Computed values

Crystal	Symmetry	Case	Functional	Remark	Result	lab value
KLaF4	P4/mmm	-	RS-DDH	-	theoretical Eg 11.42 eV	-
Sr4AsP	Cmcm	-	HSE06 hybrid DFT	-	atomic volume 32.1 Å³/atom	-
Ag2VPO6	C2/m	-1% biaxial strain in the (010) plane	DFT (PBEsol)	without LO-TO splitting	maximum zone-center phonon frequency (no LO-TO splitting) 1040 cm⁻¹	-
Sr-Al-Zn-Ga compound SrAlZn₂Ga	Imm2	-	DFT (PBEsol)	-	density of states within about 0.2 eV of the Fermi energy 0.338 states/eV per atom; VRH shear modulus G 40.36 GPa; VRH-averaged elastic modulus E 99.49 GPa; Drude plasma energy ħω_p averaged over directions 5.651 eV; ⟨ρλ⟩ (orientational average) 13.47 10⁻¹⁶ Ω m²; Poisson's ratio from the Hill-averaged bulk and shear moduli 0.233	-
cadmium titanium nitride CdTiN₂	R3̄m	-	MACE-MPA-0 (machine-learned potential)	-	VRH shear modulus G 37.71 GPa; VRH-averaged elastic modulus E 106.1 GPa; C11 333.0 GPa; C12 134.1 GPa; C13 129.1 GPa; C33 273.2 GPa	-
Ga2AlBAs4	R3m	-	r2SCAN meta-GGA	-	enthalpy of formation -0.26 eV per atom	-
Zr-Pd-Li-Ag compound Zr₂Pd₂LiAg	Amm2	-	WC	-	atomic volume 17.3 Å³/atom	-
Ba₃STe₂	P3̄m1	-	DFT (PBEsol)	-	enthalpy of formation -1.87 eV per atom	-
AlB₂N₃	I4̄m2	at 3 GPa	PBEsol0	-	theoretical Eg 5.20 eV	-
ordered Cd₀.₂₅Hg₀.₅Zn₀.₂₅S	Cm	-0.5% uniaxial strain along [100]	DFT (PBEsol)	-	atomic volume 23.5 Å³/atom	-
yttrium indium aluminum nitride YIn₂AlN₄	Cmmm	-	HSE12s	-	theoretical direct gap Eg,dir 1.653 eV	-
BeCdGe₂As₄	I4̄2m	-	r2SCAN0+SOC	-	atomic volume 21.9 Å³/atom	-
strontium vanadium oxide SrVO₂	C2/m	-	HSE06 hybrid DFT	-	net magnetization 0.00 Bohr magnetons per atom	-
CsSrCO₃F	P6̄m2	-	GAM	doubtful	hole eff. mass (directional harmonic avg.) 2.131 m0	-
Sr2CuZn	R3m	-	HSEsol	-	atomic volume 32.6 Å³/atom	-
SrPbCdO2Br2	Cm	-	DFT (PBEsol)	doubtful	hole eff. mass (directional harmonic avg.) 1.740 m0	-
Ti-Rh compound Ti₃Rh	Fm3̄m	-	DFT (PBEsol)	not the ground state	lowest zone-center optical phonon frequency (negative if imaginary) 188.6 cm⁻¹	-
NbTaB2	Pmc21	-	PBEsol+DMFT	-	theoretical Eg 0.00 eV	-
rubidium indium oxide RbInO₂	R3̄m	-	DFT-LDA	doubtful: it includes the strain energy of another functional's geometry	enthalpy of formation -1.82 eV per atom	-
ordered Ca₂Ta₀.₅Nb₀.₅N₃	C2	-	DFT (PBEsol)	-	lowest zone-center optical phonon frequency (negative if imaginary) -92.85 cm⁻¹	-
MgZr2Al	P4/mmm	-	PET-OMAD-S (machine-learned potential)	-	C44 64.73 GPa; Poisson's ratio from the Hill-averaged bulk and shear moduli 0.310; vL (polycrystal) 5.173 km/s; vt (polycrystal) 2.715 km/s; Debye temperature from elastic constants 331.8 K	-
Zn-Ga compound Zn₃Ga	I4/mmm	-	PET-OMAD-S (machine-learned potential)	-	lowest zone-center optical phonon frequency (negative if imaginary) 80.05 cm⁻¹	-
Hf-Nb-Sn compound HfNbSn	I4/mmm	-	BLYP	-	atomic volume 22.1 Å³/atom	-
ZrGeO₄ (zirconium germanate)	Cmmm	-	vdW-DF-cx	-	bulk modulus B0 202 GPa	ZrGeO4 (I41/a): bulk modulus = 238 GPa (high-pressure angle-dispersive powder X-ray diffraction)